Computed values

- tetragonal RbCsMgBrCl$_{3}$ (space group No. 107), +2% (001) biaxial strain: r2SCAN cell volume per atom 32.4 Å³ per atom
- tetragonal Lu$_{3}$Ni$_{2}$O$_{6}$ (space group No. 139): PET-OMat-S (machine-learned potential) cell volume per atom 11.5 Å³ per atom
- Hf2CTe (space group R-3m): r2SCAN cell volume per atom 17.8 Å³ per atom
- monoclinic Al$_{2}$Se$_{3}$ (space group No. 9): HSE06 cell volume per atom 25.5 Å³ per atom; vs measured: volume = 24.63 Å³/atom (diffraction)
- tetragonal YTiGe (space group No. 129): WC cell volume per atom 20.4 Å³ per atom; vs measured: volume = 20.85 Å³/atom (diffraction)
- rhombohedral ZnSe (space group No. 160): r2SCAN cell volume per atom 22.8 Å³ per atom; vs measured: ZnSe (F-43m): volume = 22.76 Å³/atom (diffraction)
- HgZnSe2 (space group P-4m2): LDA cell volume per atom 24.5 Å³ per atom
- tetragonal YNiAl$_{2}$ (space group No. 123): PBEsol cell volume per atom 17.3 Å³ per atom
- tetragonal CoPtSi$_{4}$ (space group No. 123), at 3 GPa: BEEF-vdW cell volume per atom 14.2 Å³ per atom
- Cs4Na4PoTe3 (space group I4mm): PBEsol cell volume per atom 39.7 Å³ per atom
- CdMg3S3Se (space group Pmm2): r2SCAN+D3(BJ) cell volume per atom 23.8 Å³ per atom
- LaTaNbRu3 (space group I4/mmm): HSE03 cell volume per atom 17.8 Å³ per atom
- monoclinic Na$_{5}$CuO$_{4}$ (space group No. 12): r2SCAN+D3(BJ) cell volume per atom 13.4 Å³ per atom
- rhombohedral Pb$_{4}$CdSTe$_{4}$ (space group No. 160): PBEsol cell volume per atom 30.4 Å³ per atom
- Nb$_{2}$CSb MAX phase: BLYP cell volume per atom 17.0 Å³ per atom
- CaAl2PtPb (space group Fmm2): r2SCAN+SOC cell volume per atom 21.6 Å³ per atom
- Ba2AuN (space group R3m): r2SCAN cell volume per atom 28.1 Å³ per atom
- 3R-MoS$_{2}$ (space group No. 160): rev-vdW-DF2 cell volume per atom 17.9 Å³ per atom; vs measured: volume = 17.61 Å³/atom (diffraction)
- orthorhombic V$_{3}$PdAu (space group No. 42): r2SCAN+SOC cell volume per atom 14.3 Å³ per atom
- WTiMo2S8 (space group P-6m2): rVV10 cell volume per atom 18.8 Å³ per atom
- orthorhombic Sc$_{3}$SiSe$_{2}$ (space group No. 71): PET-MAD-S 1.6 (machine-learned potential) cell volume per atom 20.7 Å³ per atom
- rhombohedral Pb$_{2}$Sn$_{2}$S$_{3}$Se (space group No. 166): PBEsol cell volume per atom 25.3 Å³ per atom
- WCu2 (space group P6/mmm): r2SCAN cell volume per atom 12.9 Å³ per atom
- rhombohedral Mo$_{2}$O$_{3}$ (space group No. 167), uniaxial strain ∥ [11-20]: +1%: PBEsol cell volume per atom 10.3 Å³ per atom
- triclinic NSe$_{2}$O (space group No. 2): PET-OMat-S+D3(BJ) (machine-learned potential) cell volume per atom 18.1 Å³ per atom
- trigonal Co$_{2}$Al$_{2}$Si (space group No. 164), uniaxial strain ∥ [0001]: -2%: LDA cell volume per atom 12.2 Å³ per atom
- monoclinic Ga$_{3}$AlAsSb$_{2}$P (space group No. 6): PBEsol cell volume per atom 24.8 Å³ per atom
- A15 Nb$_{3}$Te: r2SCAN+SOC cell volume per atom 18.3 Å³ per atom
- rhombohedral Sr$_{2}$Au$_{3}$Ge (space group No. 166), -0.75% (0001) biaxial strain: HSE06 cell volume per atom 22.9 Å³ per atom
- cubic VGaF$_{3}$ (space group No. 221): PBEsol cell volume per atom 13.5 Å³ per atom
- rhombohedral LuC$_{3}$O$_{6}$H$_{3}$ (space group No. 160): SevenNet-0 (machine-learned potential) cell volume per atom 9.3 Å³ per atom
- tetragonal Pb$_{2}$CaBiBr$_{2}$Cl (space group No. 123): OFR2 cell volume per atom 33.9 Å³ per atom